| compound | symmetry | system | experiment | theory | volume per atom [Å³ per atom] |
|---|---|---|---|---|---|
| VZr2Se5S | Cm, monoclinic | - | - | rVV10 | 23.8 |
| Ta-Rh-Co-Cu compound TaRhCoCu | F-43m, cubic | - | - | AM05 | 13.0 |
| In4GaSb3As2 | R3m | - | - | r²SCAN | 31.2 |
| zinc-blende AlN | - | -3% biaxial strain in the (001) plane | unstrained AlN (P63mc): volume = 10.43 Å³/atom (diffraction) | PBEsol | 10.2 |
| Ti-V-Pd compound Ti2V3Pd | R-3m, rhombohedral | - | - | HSE06 | 14.7 |
| tantalum tungsten germanide TaWGe2 | Pm, monoclinic | - | - | HSE03 | 16.5 |
| Ti2BN | Cmcm | - | - | PET-OMat-S (machine-learned potential) | 10.2 |
| MgZrTeO6 | P312 | +1% biaxial strain in the (11-20) plane | - | TM | 12.1 |
| barium strontium oxide Ba3Sr4O7 | Immm, orthorhombic | -1.2% uniaxial strain along [001] | - | PBEsol | 18.4 |
| rubidium potassium sulfide RbKS | Pnma, orthorhombic | - | - | mBEEF | 33.4 |
| hafnium cobalt germanide HfCoGe2 | P4/nmm, tetragonal | - | - | r²SCAN | 15.6 |
| InGaB2N4 | Amm2, orthorhombic | +1.2% uniaxial strain along [010] | - | LDA | 9.1 |